DFT results

ε-TaN (P-62m) (-3% biaxial strain in the (0001) plane) was studied in AM05, where its E_strain equals 46.70 meV atom⁻¹ and its half-trace of the in-plane stress tensor (compression negative) equals -23.14 GPa. cubic antiperovskite InMn3C was studied in SevenNet-l3i5 (machine-learned potential), where its cell volume per atom equals 12 Å^3/atom. A two-dimensional crystal of WNbS2Se2 was studied in r2SCAN (remark: doubtful), where its work function Φ equals 5.6 eV. Within PBE, SnSiO4 (Cmmm) (+0.5% biaxial strain in the (010) plane) is found to have a directionally averaged hole effective mass (harmonic mean) of 1.414 m₀. Co2SmGe2 (I4/mmm) (-0.8% biaxial strain in the (001) plane) was studied in PBEsol, where its magnetization M equals 1.2 μB/atom. Within PBEsol, HgCdSeTe (Pmm2) is found to have a formation energy of -0.3 eV per atom. Within r²SCAN+rVV10, PbGe3Se4 (Pm) (+3% biaxial strain in the (001) plane) is found to have a lattice parameter a of 4.667 angstrom, a cell parameter along the b axis of 4.035 angstrom, a unit cell dimension c of 11.05 angstrom, a volumetric mass density of 5.911 g/cc, a mean NN distance of 2.594 angstrom and a min. Pb–1NN distance of 2.867 angstrom. Within PET-OMat-S (machine-learned potential), Sn2Cu3Ni3 (Pmm2) is found to have a lowest ω_opt(Γ) (< 0 if imaginary) of 90.69 cm⁻¹. Ni2FeMn (Pmmm) was studied in PBE, where its density of states N(E) averaged over approximately EF ± 0.2 eV equals 0.860 states/eV per atom, its spin polarization near the Fermi level equals -49.68 % and its maximum local spin moment equals 3.332 μ_B. Within r²SCANh, Mn2GeMoO7 (Cm) is found to have a calculated bandgap of 1.5 eV. MnMgSe2 (Cm) was studied in PET-OMat-S+D3(BJ) (machine-learned potential), where its bulk modulus B equals 51 GPa. As measured, unstrained PbCsCl3 (Pm-3m) has a volume of 35.22 Å³/atom (diffraction). cubic PbCsCl3 (Pm-3m) (-1.6% biaxial strain in the (111) plane) was studied in PBEsol, where its cell volume per atom equals 35 Å^3/atom. A two-dimensional crystal of InSe (+4% uniaxial strain along a shortest lattice vector, other dimensions held) was studied in rSCAN, where its ionization potential equals 5.6 eV. When unstrained ZnS (F-43m) is measured, the highest zone-centre phonon is 277 cm⁻¹ (Raman scattering at room temperature). Within Stillinger-Weber (force field), zincblende ZnS (+0.5% biaxial strain in the (001) plane) (remark: without LO-TO splitting) is found to have a maximum zone-center phonon frequency (no LO-TO splitting) of 472 cm⁻¹. Within GFN1-xTB (tight binding), GeSi5 (I-4m2) (-0.75% biaxial strain in the (001) plane) is found to have an E_strain of 1.030 meV atom⁻¹ and a half-trace of the in-plane stress tensor (compression negative) of -0.984 GPa. Within PBE+U, Ba3V3C2O12 (P-62m) is found to have a lattice parameter a of 9.028 angstrom and a unit cell dimension c of 3.847 angstrom. Within PBE, BaZrNi8Sn2 (Cmmm) (-0.75% uniaxial strain along [100]) is found to have a lattice parameter a of 5.072 angstrom, a cell parameter along the b axis of 8.978 angstrom, a unit cell dimension c of 8.338 angstrom, a volumetric mass density of 8.184 g/cc, a mean NN distance of 2.549 angstrom and a min. Zr–1NN distance of 2.762 angstrom. A two-dimensional crystal of Al2SeS (+0.75% biaxial strain in its plane) was studied in PBEsol (remark: doubtful), where its E_vac − E_CBM equals 4.1 eV. Within LDA, PdNiGe (P4/nmm) (on the lattice of IrPdGe) is found to have a density of states N(E) averaged over approximately EF ± 0.2 eV of 0.232 states/eV per atom. Within PBE, NaCl (P6_3/mmc) (started as wurtzite) is found to have a ΔE relative to the B1 phase of 31.27 meV atom⁻¹. RhAg4 (I4/m) was studied in r2SCAN, where its density of states N(E) averaged over approximately EF ± 0.4 eV equals 0.480 states/eV per atom. Within PBEsol, TiSnSr2O6 (P4/mmm) is found to have a volumetric mass density of 5.752 g/cc, a mean NN distance of 2.123 angstrom, a lattice parameter a of 3.989 angstrom, a unit cell dimension c of 7.943 angstrom and an average distance from the Sn site to its 6 nearest neighbors of 2.016 angstrom. ScPS4 (I-4) was studied in PBE, where its formation energy equals -0.8 eV per atom. perovskite MgGeO3 (Pnma) (+1% biaxial strain in the (001) plane, other dimensions held) was studied in SevenNet-l3i5 (machine-learned potential), where its E_strain equals 2.623 meV atom⁻¹ and its half-trace of the in-plane stress tensor (compression negative) equals 4.291 GPa.